CsRbCu4F12 [I-4m2] | r2SCAN+rVV10 | total magnetic moment per atom 0.00 μB/atom
RhSbSe3 [Pnma] | vdW-DF3-opt2 | E_f -0.36 eV per atom
Al4F16O4 [P-1] | r2SCAN+rVV10 | computed band gap E_g 1.23 eV
Bi2Co2O5 [I4/mmm] | r2SCAN+U+rVV10 | maximum on-site magnetic moment 2.39 μB | net magnetization 0.00 T | ferromagnetic stabilization energy relative to the lowest competing magnetic order -59 meV per magnetic atom
Ni2Pd7Te [C2/m] | DFT-r2SCAN | D_calc 11.00 g/cc | energy relative to the most stable decomposition products 70 meV atom⁻¹ | atomization energy per atom 4.09 eV per atom | DOS at E_F 0.70 per eV per atom
Sc2Ag3Ge3 [Pmmn] | DFT-r2SCAN | E_f -0.34 eV per atom
I2Mg5O12 [R-3] | DFT-r2SCAN | E_f -1.76 eV per atom
LiSeTeY [R3m] | r2SCAN+rVV10 | total magnetic moment per atom 0.00 μB/atom
TiFe2Zn [Fm-3m] | DFT-r2SCAN | D_calc 6.98 g/cc | energy relative to the most stable decomposition products 163 meV atom⁻¹ | atomization energy per atom 3.90 eV per atom | DOS at E_F 0.72 per eV per atom
CCo9F9Mg3NO39Si16 [P1] | r2SCAN+U+rVV10 (remark: the magnetic order is undecided) | maximum on-site magnetic moment 2.63 μB | net magnetization 0.27 T | ferromagnetic stabilization energy relative to the lowest competing magnetic order -4 meV per magnetic atom
TbSn3Bi5 [P2/m] | r2SCAN+rVV10 (remark: 4f moments left out) | total magnetic moment per atom 0.00 μB/atom
FeF3 (iron(III) fluoride) [Pmma] | DFT-HSE06 | E_f -2.69 eV per atom; vs measured: FeF3 (trigonal, R-3c): formation enthalpy = -1042 kJ/mol
intermetallic NbWMn2 [Fm-3m], (211) surface, NM calculation | DFT-r2SCAN | specific surface energy 3.11 J/m^2
Cs3SiTe3 [C2/m] | DFT-r2SCAN | D_calc 4.11 g/cc | energy relative to the most stable decomposition products -4 meV atom⁻¹ | atomization energy per atom 2.96 eV per atom
MnF3 (manganese(III) fluoride) [I41/a] | r2SCAN+U+rVV10 | total magnetic moment per atom 1.00 μB/atom
BiGeSe4 [Pbcn] | r2SCAN+rVV10 | total magnetic moment per atom 0.00 μB/atom
LiFeO2 [Pna21] | r2SCAN+U | incompressibility 88 GPa; vs measured: LiFeO2 (disordered rock salt, Fm-3m): bulk modulus = 152.8 GPa (300 K, synchrotron powder XRD)
sodium zinc aluminum nitride (NaZnAl2N3) [Pnc2] | DFT-r2SCAN | V/N 11.5 Å³/atom
manganese iron rhodium oxide (MnFe3Rh4O12) [P-6m2] | r2SCAN+U | total magnetic moment per atom 0.00 μB/atom
AlPSi [P3m1] | DFT-HSE06 | computed minimum direct energy gap 2.65 eV
thallium copper titanium telluride (TlCu3Ti2Te5) [Cmcm], (010) surface | DFT-r2SCAN | work function 4.17 eV
BaLaNbO6V [R-3] | DFT-HSE06 | computed minimum direct energy gap 1.72 eV | D_calc 6.53 g/cc | energy relative to the most stable decomposition products 26 meV atom⁻¹
indium germanide (In5Ge3) [I4/mmm] | DFT-r2SCAN | D_calc 6.46 g/cc | energy relative to the most stable decomposition products 139 meV atom⁻¹ | atomization energy per atom 2.82 eV per atom | DOS at E_F 0.44 per eV per atom
intermetallic VW [Pm-3m], (211) surface | DFT-r2SCAN | work function 4.12 eV